DFT results

## BaV₃(BO₃)₄ (P1, No. 1)
PBEsol+U results
ε_∞: 8.12
ionic dielectric constant: 9.24
n: 2.85
birefringence magnitude: 0.767
normal-incidence reflectivity from ε_∞: 0.231
α_e: 35.0 Å³ per formula unit

## TiNb₂O₇ (Cm, No. 8)
r2SCAN results
remark: has imaginary modes
ε_∞: 5.14
n: 2.27
birefringence magnitude: 0.112
normal-incidence reflectivity from ε_∞: 0.150
α_e: 18.6 Å³ per formula unit
wavenumber of the highest-lying longitudinal polar phonon: 1038 cm⁻¹
measured: TiNb2O7 (alloy, C2/m): refractive index 2.37 (at 589 nm, spectroscopic ellipsometry)

## BiAsTeSe₂ (R3m, No. 160)
r2SCAN and r2SCAN+rVV10 results
ε_∞: 23.3
ionic dielectric constant: 94.8
n: 4.83
birefringence magnitude: 1.225
normal-incidence reflectivity from ε_∞: 0.431
α_e: 29.2 Å³ per formula unit

## CaBi₄O₉ (P2/c, No. 13)
r2SCAN results
ε_∞: 5.87
ionic dielectric constant: 19.6
n: 2.42
birefringence magnitude: 0.111
normal-incidence reflectivity from ε_∞: 0.173
α_e: 30.4 Å³ per formula unit